{"formula": "EuGe2-type barium silicide", "case": "-3% uniaxial strain along [1-100]", "experiment": "unstrained BaSi2 (P-3m1): volume 25.20 Å³/atom (diffraction)", "xc": "LDA", "volume [Å³/atom]": 23.8}
{"formula": "Fe6Mn3PdNi2", "sg": "P4/mmm", "xc": "PBEsol", "remark": "doubtful", "net magnetic moment [μB/atom]": 0.74}
{"formula": "Cu2 Dy1 La1 Si2", "sg": "P-3m1, No. 164", "xc": "PBEsol", "volume [Å³/atom]": 19.3}
{"formula": "Cr2 In1 Lu1 O8", "sg": "P-3m1, No. 164", "xc": "MS-PBEl", "remark": "doubtful", "hole mass (harmonic mean over directions) [m_e]": 2.863}
{"formula": "Fe13 Ge3", "sg": "Pm-3m, No. 221", "case": "+1.5% uniaxial strain along [110]", "xc": "LDA", "density of states within about 0.4 eV of the Fermi level [states/eV per atom]": 1.019, "spin polarisation near the Fermi level [%]": -12.57, "largest spin moment on one atom [μB]": 2.396}
{"formula": "Ca4 Cl1 I1 N2", "sg": "R-3m, No. 166", "xc": "PET-OMat-S+D3(BJ) (machine-learned potential)", "formation energy [eV/atom]": -1.63}
{"formula": "Bi1 Hg1 Na1 Sr1", "sg": "F-43m, No. 216", "xc": "PBEsol+D3(BJ)", "calculated smallest direct gap [eV]": 0.296}
{"formula": "Li2 Rb2 S4 Zr1", "sg": "C222, No. 21", "case": "C222 order with 50% unlike pairs", "xc": "PBEsol", "energy relative to the C222 order with 100% unlike pairs [meV/atom]": -2.251}
{"formula": "Ag4 Co1", "sg": "Ibam, No. 72", "case": "+1.5% uniaxial strain along [100], other dimensions held", "xc": "PBEsol", "density of states within about 0.2 eV of the Fermi level [states/eV per atom]": 0.725, "spin polarisation near the Fermi level [%]": -59.56, "largest spin moment on one atom [μB]": 1.669, "energy relative to the unstrained cell [meV/atom]": 1.473, "uniaxial stress, positive in tension [GPa]": 1.883}
{"formula": "Al1 Re5", "sg": "Cmmm, No. 65", "xc": "PBEsol", "density [g/cm³]": 18.26, "mean distance to the nearest neighbour [Å]": 2.665, "lattice constant a [Å]": 3.986, "lattice constant b [Å]": 10.90, "lattice constant c [Å]": 4.012, "mean distance from the Al site to its 12 nearest neighbours [Å]": 2.752}
{"formula": "rocksalt indium monophosphide", "sg": "Fm-3m, No. 225", "case": "+2.4% uniaxial strain along [110]", "xc": "PET-OMAD-S (machine-learned potential)", "energy relative to the unstrained cell [meV/atom]": 2.862, "uniaxial stress, positive in tension [GPa]": 1.883}
{"formula": "Al5 Co1 Cu3 Ni1", "sg": "P4mm, No. 99", "xc": "RPA@PBEsol", "remark": "doubtful: it includes the strain energy of another functional's geometry", "formation energy [eV/atom]": -0.35}